Simulation summary

- spinel MgYb2S4: r²SCAN+rVV10 (remark: the magnetic order is undecided) maximum local moment m_max 0.76 μB, spontaneous magnetization 0.00 T
- GdNiAl2 in Cmcm: r2SCAN maximum local moment m_max 7.10 μB, spontaneous magnetization 1.19 T, absolute spin polarisation at the Fermi level 40 %, magnetic energy difference ΔE = E_other − EFM (lowest-energy other order) 5 meV per magnetic atom
- MnY20Si11 in No. 38: r2SCAN (remark: the magnetic order is undecided) maximum local moment m_max 3.71 μB, spontaneous magnetization 0.00 T, absolute spin polarisation at the Fermi level 17 %, magnetic energy difference ΔE = E_other − EFM (lowest-energy other order) -1 meV per magnetic atom
- Ga4RuCo3 in No. 47: r2SCAN maximum local moment m_max 0.90 μB, spontaneous magnetization 0.00 T, absolute spin polarisation at the Fermi level 0.00 %
- VMgO3 in No. 63: r²SCAN+U (remark: the magnetic order is undecided) maximum local moment m_max 0.72 μB, spontaneous magnetization 0.00 T, magnetic energy difference ΔE = E_other − EFM (lowest-energy other order) 0.0 meV per magnetic atom
- PdCo15Mg16Ge16 in No. 121: r2SCAN (remark: the magnetic order is undecided) maximum local moment m_max 0.78 μB, spontaneous magnetization 0.03 T, absolute spin polarisation at the Fermi level 3 %
- TbMgCo4 in F-43m: r2SCAN (remark: 4f moments left out) maximum local moment m_max 1.72 μB, spontaneous magnetization 0.75 T, absolute spin polarisation at the Fermi level 65 %, magnetic energy difference ΔE = E_other − EFM (lowest-energy other order) 58 meV per magnetic atom; vs experimental value: saturation moment per atom = 0.4667 μB (powder, 10 K, saturation magnetization)
- ReTa63N64 in No. 139: r2SCAN (remark: the magnetic order is undecided) maximum local moment m_max 0.93 μB, spontaneous magnetization 0.02 T, absolute spin polarisation at the Fermi level 11 %
- Co10MnB3 in No. 225: r2SCAN maximum local moment m_max 3.41 μB, spontaneous magnetization 1.46 T, absolute spin polarisation at the Fermi level 49 %, magnetic energy difference ΔE = E_other − EFM (lowest-energy other order) 17 meV per magnetic atom
- CoPt7 in Fm-3m: r2SCAN maximum local moment m_max 2.37 μB, spontaneous magnetization 0.46 T, absolute spin polarisation at the Fermi level 16 %, magnetic energy difference ΔE = E_other − EFM (lowest-energy other order) 45 meV per magnetic atom
- V2MgO5 in No. 63: r²SCAN+rVV10 maximum local moment m_max 0.68 μB, spontaneous magnetization 0.00 T, magnetic energy difference ΔE = E_other − EFM (lowest-energy other order) -4 meV per magnetic atom
- GaFeBi2O6 in No. 1: r²SCAN+U maximum local moment m_max 3.77 μB, spontaneous magnetization 0.00 T, magnetic energy difference ΔE = E_other − EFM (lowest-energy other order) -78 meV per magnetic atom
- NiFe3As4 in No. 6: r²SCAN+rVV10 maximum local moment m_max 2.09 μB, spontaneous magnetization 0.20 T, absolute spin polarisation at the Fermi level 53 %
- W5NbY36O72 in No. 2: r2SCAN (remark: the magnetic order is undecided) maximum local moment m_max 0.04 μB, spontaneous magnetization 0.01 T, absolute spin polarisation at the Fermi level 65 %
- Pt3TmSi2 in No. 74: r2SCAN (remark: 4f moments left out; the magnetic order is undecided) maximum local moment m_max 0.09 μB, spontaneous magnetization 0.03 T, absolute spin polarisation at the Fermi level 13 %
- BiSn2Sr5 in No. 140: r2SCAN (remark: the magnetic order is undecided) maximum local moment m_max 0.05 μB, spontaneous magnetization 0.04 T, absolute spin polarisation at the Fermi level 44 %
- Mo7Nb8AsO32 in No. 42: r²SCAN+U maximum local moment m_max 1.69 μB, spontaneous magnetization 0.06 T, magnetic energy difference ΔE = E_other − EFM (lowest-energy other order) -53 meV per magnetic atom
- CaCu5-type LaNi5 in P6/mmm: r²SCAN+rVV10 maximum local moment m_max 0.49 μB, spontaneous magnetization 0.25 T, absolute spin polarisation at the Fermi level 56 %, magnetic energy difference ΔE = E_other − EFM (lowest-energy other order) 24 meV per magnetic atom
- Ta16RhBa7O48 in No. 162: r²SCANh (remark: the magnetic order is undecided) maximum local moment m_max 2.43 μB, spontaneous magnetization 0.03 T
- Fe5GdSi3 in No. 123: r²SCAN+rVV10 maximum local moment m_max 7.14 μB, spontaneous magnetization 0.41 T, absolute spin polarisation at the Fermi level 23 %, magnetic energy difference ΔE = E_other − EFM (lowest-energy other order) -14 meV per magnetic atom
- BiCoO5As in No. 2: r²SCAN+U maximum local moment m_max 2.60 μB, spontaneous magnetization 0.00 T, magnetic energy difference ΔE = E_other − EFM (lowest-energy other order) -4 meV per magnetic atom
- C15 Fe2Sc: r2SCAN maximum local moment m_max 2.46 μB, spontaneous magnetization 0.89 T, absolute spin polarisation at the Fermi level 31 %, magnetic energy difference ΔE = E_other − EFM (lowest-energy other order) 151 meV per magnetic atom; vs experimental value: Fe2Sc (P63/mmc): net moment = 0.773 μB/atom (at 4 K, from magnetisation isotherms, on a powder)
- NdCrO3 in Pnma: HSE06 (remark: 4f moments left out) maximum local moment m_max 2.40 μB, spontaneous magnetization 0.00 T, magnetic energy difference ΔE = E_other − EFM (lowest-energy other order) -47 meV per magnetic atom; vs experimental value: ordered moment = 2.6 μB (orthorhombic perovskite, for Cr, neutron diffraction)
- MnMgGe in No. 129: r2SCAN maximum local moment m_max 3.58 μB, spontaneous magnetization 0.00 T, absolute spin polarisation at the Fermi level 0.00 %, magnetic energy difference ΔE = E_other − EFM (lowest-energy other order) -150 meV per magnetic atom; vs experimental value: ordered moment = 3.3 μB (for Mn, give or take 0.1, if the moments lie in the basal plane, at 2 K, by neutron diffraction)
- quaternary Heusler SnNiCoMn: r2SCAN maximum local moment m_max 3.79 μB, spontaneous magnetization 1.26 T, absolute spin polarisation at the Fermi level 40 %, magnetic energy difference ΔE = E_other − EFM (lowest-energy other order) 103 meV per magnetic atom; vs experimental value: saturation moment per atom = 1.2 μB (5 K, magnetisation isotherm to 50 kOe)
- FeMn5 in No. 65: r2SCAN maximum local moment m_max 3.55 μB, spontaneous magnetization 0.00 T, absolute spin polarisation at the Fermi level 0.00 %, magnetic energy difference ΔE = E_other − EFM (lowest-energy other order) -178 meV per magnetic atom
- CoTa5 in No. 65: r2SCAN maximum local moment m_max 1.23 μB, spontaneous magnetization 0.00 T, absolute spin polarisation at the Fermi level 0.00 %, magnetic energy difference ΔE = E_other − EFM (lowest-energy other order) -22 meV per magnetic atom
- In3AuLa2 in No. 25: r²SCAN+rVV10 (remark: the magnetic order is undecided) maximum local moment m_max 0.10 μB, spontaneous magnetization 0.03 T, absolute spin polarisation at the Fermi level 8 %
- erbium chromite (ErCrO3) in No. 62: r2SCAN (remark: 4f moments left out) maximum local moment m_max 2.33 μB, spontaneous magnetization 0.00 T, magnetic energy difference ΔE = E_other − EFM (lowest-energy other order) -30 meV per magnetic atom; vs experimental value: ordered moment = 5.2 μB (for Er, 4.2 K)
- V8Zr3AuCa4O32 in No. 8: r2SCAN (remark: the magnetic order is undecided) maximum local moment m_max 0.50 μB, spontaneous magnetization 0.02 T, magnetic energy difference ΔE = E_other − EFM (lowest-energy other order) 0.0 meV per magnetic atom
- V8CrCa7O16 in No. 1: HSE06 maximum local moment m_max 3.18 μB, spontaneous magnetization 0.00 T
- Ba2YCu4O8 in Cmmm: r2SCAN maximum local moment m_max 0.47 μB, spontaneous magnetization 0.00 T, absolute spin polarisation at the Fermi level 0.00 %